First-principles data

Calculations on Sr2ScSbO6 (P21/c) with hybrid DFT (HSE06) yield a calculated electronic band gap of 5.8 eV.
Calculations on GaNO2Zn2 (P6_3mc, No. 186) with DD-r2SCANH with spin-orbit coupling yield a calculated electronic band gap of 3.1 eV.
With DD-RSH-CAM with spin-orbit coupling, we obtain for Lu3O7Sb (Cmcm, No. 63) a calculated electronic band gap of 6.0 eV.
Calculations on X2-Y2SiO5 (C2/c) with G0W0 with spin-orbit coupling yield a calculated electronic band gap of 7.3 eV. In experiments on it, the optical gap is 6.69 eV (8 K).
Calculations on Al4CdP4Se (Cm, No. 8) with r2SCANh yield a calculated electronic band gap of 2.6 eV.
With r2SCANh, we obtain for Ca3CdO4 (Cmmm, No. 65) a calculated electronic band gap of 4.1 eV.
Calculations on AsSe2 (P2_1, No. 4) with G0W0 with spin-orbit coupling yield a calculated electronic band gap of 1.5 eV.
With hybrid DFT (HSE06), we obtain for Cu4GeS4 (P21/c) a calculated electronic band gap of 1.4 eV.
Calculations on Al2O7Rb2Sb2 (P-3m1, No. 164) with hybrid DFT (HSE06) yield a calculated electronic band gap of 4.6 eV.
Calculations on triclinic CaGe2O5 with hybrid DFT (HSE06) yield a calculated electronic band gap of 4.7 eV.
With hybrid DFT (HSE06), we obtain for F4Hg3Se (Cc, No. 9) a calculated electronic band gap of 2.6 eV.
Calculations on CaDyScSe4 (Pnma, No. 62) with hybrid DFT (HSE06) (remark: 4f levels left out) yield a calculated electronic band gap of 1.8 eV.
With hybrid DFT (HSE06), we obtain for BaO9Te4 (C2/c, No. 15) a calculated electronic band gap of 4.3 eV.
Calculations on Ag2CdSiTe4 (I-42m, No. 121) with HSE06+D3 yield a calculated electronic band gap of 1.2 eV.
Calculations on orthorhombic perovskite HfO3Sr (Pnma, No. 62) with G0W0 with spin-orbit coupling yield a calculated electronic band gap of 6.5 eV. Experimentally, HfO3Sr (Pnma) has a band gap of 6.1 eV (film, spectroscopic ellipsometry).
Calculations on MgAlBO4 (Pnma) with hybrid DFT (HSE06) yield a calculated electronic band gap of 8.3 eV.